{"compound": "O12Os3Rb2Ta", "space_group": "R-3m", "method": "DFT (r2SCAN)", "remark": "With all its spins parallel, the crystal lies 36 meV per spin above this order in r2SCAN, which is far more than in the model. So its spins don't follow the model, and none of these values can be relied on", "Weiss temperature θ_W [K]": -44}
{"compound": "BiGaS3", "space_group": "Ama2", "method": "HSE06 + SOC", "intrinsic Seebeck coefficient at 900 K with DOS scattering [μV/K]": -996}
{"compound": "BiCo6La12", "space_group": "Im-3", "method": "DFT (r2SCAN)", "Weiss temperature θ_W [K]": 124}
{"compound": "CrNi3S2Se2", "space_group": "Cmm2", "method": "r2SCAN + SOC", "MAE/V [MJ/m³]": 0.014, "magnetic anisotropy energy (MAE) [meV per magnetic atom]": 0.0033}
{"compound": "S6Sb3Sc", "space_group": "P2_1/m", "method": "r2SCAN+rVV10 and r2SCAN", "polaron-renormalized hole effective mass [m_0]": 1.5}
{"compound": "ThOTe", "space_group": "P4/nmm", "system": "on the r2SCAN structure", "method": "G₀W₀@r2SCAN", "remark": "it relaxed far from the starting structure", "calculated electronic band gap [eV]": 1.80, "observed": "optical gap 1.45 eV (at an unstated temperature, by optical absorption, on a single crystal)"}
{"compound": "AuIrNi", "space_group": "P4/nmm", "method": "DFT (r2SCAN)", "speed of the fastest magnons [km s⁻¹]": 34}
{"compound": "InIrO4", "space_group": "I41md", "method": "DFT (r2SCAN)", "unsigned quadrupole coupling constant (QCC) of Ir [MHz]": 669, "frequency of the uppermost Ir NQR line [MHz]": 337}
{"compound": "ScPtGaSi", "space_group": "Cmc21", "method": "DFT (r2SCAN)", "EFG tensor eigenvalue V_zz for Pt [×10²¹ V/m²]": 12.1, "EFG asymmetry (Pt)": 0.01}
{"compound": "Ca2N4WZn", "space_group": "Pmn2_1", "method": "DFT (r2SCAN)", "polaron-renormalized hole effective mass [m_0]": 10}
{"compound": "FeSbV", "space_group": "P-3m1", "method": "DFT (r2SCAN)", "site-resolved magnetic moment (Fe) [Bohr magnetons]": 2.29, "site-resolved magnetic moment (Sb) [Bohr magnetons]": 0.04}
{"compound": "CoGa4Ir5", "space_group": "P4/mmm", "method": "DFT (r2SCAN)", "Co 3d partial density of states at the Fermi level per eV per Co atom": 1.18, "Ir 5d partial density of states at the Fermi level per eV per Ir atom": 0.23, "Ga 4s partial density of states at the Fermi level per eV per Ga atom": 0.035, "Ga 4p partial density of states at the Fermi level per eV per Ga atom": 0.049}
{"compound": "Al3N3Ti4V2", "space_group": "C2/c", "method": "DFT (r2SCAN)", "ΔE_hull [meV per atom]": 45}
{"compound": "GeHfO4", "space_group": "I4_1/a", "system": "Sb dopant on a Ge site (Sb_Ge), defect formation energy minimized over growth conditions", "method": "r2SCAN with HSE06 band edges", "remark": "further charges may be stable", "defect formation enthalpy with the Fermi energy at midgap [eV]": 1.00}
{"compound": "Cu3NPd", "space_group": "Pm-3m", "system": "holes in the valence band", "method": "HSE06 + SOC", "maximum PF/τ at 300 K [×10¹⁰ W/(m K² s)]": 9.0, "maximum PF/τ at 600 K [×10¹⁰ W/(m K² s)]": 15, "maximum PF/τ at 900 K [×10¹⁰ W/(m K² s)]": 16}
{"compound": "Au2InMg7", "space_group": "I4/mmm", "system": "197Au Mössbauer effect", "method": "DFT (r2SCAN)", "gold quadrupole splitting Δ [mm/s]": 0.11, "EFG tensor eigenvalue V_zz for Au [×10²¹ V/m²]": 1.04, "EFG asymmetry (Au)": 0.00}
{"compound": "F2NiO6S2", "space_group": "P-3", "system": "absolute temperature 300 K", "method": "r2SCAN+U+rVV10", "κ-weighted median phonon lifetime for transport along the least conductive direction [ps]": 8.5}
{"compound": "CeCoKSe3", "space_group": "Cmcm", "method": "r2SCAN+rVV10", "unsigned quadrupole coupling constant (QCC) of Co [MHz]": 8.79, "frequency of the uppermost Co NQR line [MHz]": 1.88}
{"compound": "InMg2Y2", "space_group": "Cmmm", "method": "DFT (r2SCAN)", "Weiss temperature θ_W [K]": 343}
{"compound": "BC8 Si", "system": "absolute temperature 300 K", "method": "DFT (r2SCAN)", "frequency below which phonons contribute 50% of κ_L [cm^-1]": 90, "frequency below which phonons contribute 90% of κ_L [cm^-1]": 221}
{"compound": "Br5CuKV", "space_group": "C2/c", "method": "hybrid DFT (HSE06)", "max abs(m) in V atomic spheres [Bohr magnetons]": 1.87}
{"compound": "MoNaO2", "space_group": "P2/c", "method": "r2SCAN+U", "mean Bader charge on sodium atoms [e]": 0.87, "mean Bader charge on molybdenum atoms [e]": 1.86, "mean Bader charge on oxygen atoms [e]": -1.37}
{"compound": "Cl3HgLi", "space_group": "Cmc2_1", "method": "r2SCAN+rVV10", "unsigned quadrupole coupling constant (QCC) of Hg [MHz]": 261, "frequency of the uppermost Hg NQR line [MHz]": 136}
{"compound": "K2AuP", "space_group": "Cmcm", "system": "197Au Mössbauer spectrum", "method": "r2SCAN+rVV10", "gold quadrupole splitting Δ [mm/s]": -6.11, "EFG tensor eigenvalue V_zz for Au [×10²¹ V/m²]": -57.4, "EFG asymmetry (Au)": 0.14}
{"compound": "CoIrMnTa", "space_group": "Pmmm", "system": "193Ir Mössbauer effect", "method": "DFT (r2SCAN)", "iridium quadrupole splitting Δ [mm/s]": 2.50, "EFG tensor eigenvalue V_zz for Ir [×10²¹ V/m²]": 16.1, "EFG asymmetry (Ir)": 0.18}
{"compound": "OsOF4", "space_group": "P21/c", "method": "r2SCAN+rVV10", "EFG tensor eigenvalue V_zz for Os [×10²¹ V/m²]": 13.3, "EFG asymmetry (Os)": 0.91, "unsigned quadrupole coupling constant (QCC) of Os [MHz]": 276, "frequency of the uppermost Os NQR line [MHz]": 156}
{"compound": "CoFeSc6", "space_group": "I4/mmm", "method": "r2SCAN + SOC", "m_L(Fe) with spins along the c direction [Bohr magnetons]": 0.028, "local orbital moment on Fe for spin quantisation along the a axis [Bohr magnetons]": 0.029}
{"compound": "Pd9VZn2", "space_group": "P4/mmm", "method": "r2SCAN + SOC", "m_L(V) with spins along the c direction [Bohr magnetons]": 0.021, "local orbital moment on V for spin quantisation along the a axis [Bohr magnetons]": 0.018}
{"compound": "TlCr(SeO4)2", "space_group": "P-3", "method": "r2SCAN + SOC", "MAE/V [MJ/m³]": 0.016, "magnetic anisotropy energy (MAE) [meV per magnetic atom]": 0.018}
{"compound": "O6ReSr2Yb", "space_group": "Fm-3m", "method": "DFT (r2SCAN)", "Fermi-level density of states [per eV per atom]": 0.51}
{"compound": "Ca3PtZn8", "space_group": "R-3m", "method": "DFT (r2SCAN)", "EFG tensor eigenvalue V_zz for Pt [×10²¹ V/m²]": -9.66, "EFG asymmetry (Pt)": 0.00}
{"compound": "Fe2Pt9Ru", "space_group": "P4/mmm", "method": "r2SCAN + SOC", "MAE/V [MJ/m³]": 2.68, "magnetic anisotropy energy (MAE) [meV per magnetic atom]": 0.99}